Calculated properties

hexagonal Mg$_6$CuGa$_2$ intermetallic [P$\bar{6}$2m]
functional: mBEEF
density of states within about 0.4 eV of the Fermi level: 0.382 states/eV per atom

tetragonal BaYPt$_2$ intermetallic [P4/mmm], (110)-oriented surface, film 10.1 angstroms in thickness
functional: PET-OMAD-S (machine-learned potential)
surface energy: 0.67 J/m2

orthorhombic strontium oxide (SrO$_3$) [Aea2]
functional: hybrid DFT (HSE06)
volume: 14.4 Å³/atom

trigonal AlGa$_5$P$_2$As$_4$ [P3m1], neutral P vacancy (site 1 of 2), 36 atoms per supercell, pure elements as reference
functional: PET-OMat-S (machine-learned potential)
defect formation energy: 3.11 eV

Föppl-structure LiO, Cu dopant on a Li site (site 2 of 2), 25% Cu doping
functional: DFT-PBEsol
net spin moment of the cell: 1.999 μB
largest spin moment on one atom: 0.740 μB

BaSr8Ca4, (100) film, about 7 Å thick (on the ordered crystal's own axes)
functional: hybrid DFT (HSE06)
work function: 2.62 eV

orthorhombic Pu$_2$Pt intermetallic [Pnma], (001)-oriented surface, film 9.2 angstroms in thickness
functional: DFT (LDA)
density of states within about 0.2 eV of the Fermi level: 4.226 states/eV per atom
spin polarisation near the Fermi level: 86.36 %
largest spin moment on one atom: 5.054 μB

stannite SnCdCu$_2$Se$_4$, P dopant on a Cu site, site fraction 1/10
functional: hybrid DFT (HSE06)
remark: doubtful: this method may have relaxed the cell to another structure than the given one
calculated widest gap near the Fermi level: 0.980 eV
calculated gap between filled and empty levels: 0.980 eV
experimental value: undoped SnCdCu2Se4 (I-42m): band gap 0.89 eV

CoCu$_2$Al$_4$ intermetallic, film with its surfaces parallel to the (100) planes, ~12 Å thick, indexed on the ordered crystal's axes, outermost Al replaced by In
functional: DFT (r2SCAN)
density of states within about 0.2 eV of the Fermi level: 0.491 states/eV per atom

ZrV2 [P63/mmc], (10-10) surface, 8.9 Å film
functional: DFT (r2SCAN)
density of states within about 0.2 eV of the Fermi level: 1.411 states/eV per atom

orthorhombic Si$_4$C [Imm2], Bi dopant on a Si site (site 2 of 5), site fraction 1/40
functional: hybrid DFT (HSE06)
substitution energy: 3.43 eV

tetragonal Al$_2$Cu$_2$PtRhTi$_2$ [P$\bar{4}$m2], neutral antisite Rh on the Al sublattice, 32 atoms per supercell, pure elements as reference
functional: r2SCAN+SOC
remark: doubtful: it includes the strain energy of another functional's geometry
defect formation energy: 1.36 eV

CmCl3 [P63/m]
functional: PBEsol+U
largest spin moment on one atom: 6.772 μB

CaCuIn2 [Cmcm]
functional: BLYP
remark: doubtful: it includes the strain energy of another functional's geometry
energy of formation: -0.27 eV/atom

monoclinic potassium plutonium chloride (K$_2$PuCl$_6$) [C2/m], (110)-oriented surface, film 11.7 angstroms in thickness
functional: DFT-PBEsol
net moment: 0.44 μB/atom

monoclinic barium calcium indium antimonide (Ba$_2$CaIn$_2$Sb$_4$) [C2/m], (010)-oriented surface, film 10.2 angstroms in thickness
functional: hybrid DFT (HSE06)
remark: doubtful: it includes the strain energy of another functional's geometry
surface energy: 0.53 J/m2

SrRh2As2 [I4/mmm], (100) surface, 8.1 Å film
functional: DFT (r2SCAN)
surface energy: 0.90 J/m2

triclinic C$_3$NH$_5$Br [P$\bar{1}$]
functional: DFT (r2SCAN)
remark: doubtful
mean electron mass: 2.67 m_e

TiNbW2N4 [Amm2], neutral N_i, 24-atom cell
functional: PBEsol+DMFT
largest lasting moment of a d shell in the paramagnet: 0.054 μB
largest instantaneous moment of a d shell: 1.593 μB

Zr$_2$HfS$_3$Se$_3$, neutral S vacancy (next to 1 Hf and 2 Zr) in a sheet, 27-site supercell
functional: HSEsol
ionization energy: 4.98 eV

rhombohedral PtAg$_2$Cu$_3$ intermetallic [R3m], (11$\bar{2}$0)-oriented surface, film 5.4 angstroms in thickness
functional: DFT-PBEsol
remark: doubtful
density of states within about 0.2 eV of the Fermi level: 0.396 states/eV per atom

orthorhombic Au$_5$Ag intermetallic [Cmmm]
functional: hybrid DFT (HSE06)
remark: doubtful
density of states within about 0.4 eV of the Fermi level: 0.221 states/eV per atom

scheelite-type UGeO$_4$(001) slab, film 11.0 angstroms in thickness
functional: PBEsol+SOC
net moment: 0.27 μB/atom

orthorhombic CaIn$_2$SnBi$_2$ intermetallic [Pmc2$_1$], (010)-oriented surface, film 10.7 angstroms in thickness
functional: optB88-vdW
work function: 2.70 eV

PbCd3Se2Te2 [Cm], Bi substituting for Te (next to 4 Cd), 1 in 8
functional: DFT (LDA)
remark: doubtful: it includes the strain energy of another functional's geometry
substitution energy: 1.41 eV

triclinic Co$_2$CuAs$_2$O$_8$ [P$\bar{1}$]
functional: CHGNet 0.3.0 (machine-learned potential)
volume: 12.7 Å³/atom

monoclinic lanthanum nickel oxide (LaNiO$_3$) [C2/c], (010)-oriented surface, film 10.9 angstroms in thickness
functional: HISS
calculated band gap: 0.00 eV
experimental value: bulk LaNiO3 (R-3c): band gap 0 eV (a metal, no gap)

hexagonal Zr$_3$Au$_3$Cu$_2$ intermetallic [P$\bar{6}$2m], Sc dopant on a Zr site, site fraction 1/9
functional: SG4
remark: doubtful: it includes the strain energy of another functional's geometry
substitution energy: -0.42 eV

hexagonal TlBa$_2$PCl$_2$(11$\bar{2}$0) slab [P$\bar{6}$m2], film 6.6 angstroms in thickness
functional: DFT (LDA)
electron affinity: 2.89 eV

tetragonal indium copper manganese sulfide (In$_2$CuMnS$_4$) [I$\bar{4}$2m], Al dopant on a Mn site, site fraction 1/4
functional: HSEsol
net spin moment of the cell: 11.33 μB
largest spin moment on one atom: 4.219 μB

CaPt2ZnSi [P4/nmm], neutral Pt-on-Si antisite, 30-atom cell, from the pure elements
functional: PET-OMat-S (machine-learned potential)
defect formation energy: 1.18 eV

tetragonal MgWRh$_6$ intermetallic [P4/mmm], neutral antisite W on the Rh sublattice (site 1 of 2), 32 atoms per supercell, pure elements as reference
functional: hybrid DFT (HSE06)
remark: doubtful: it includes the strain energy of another functional's geometry
defect formation energy: 0.83 eV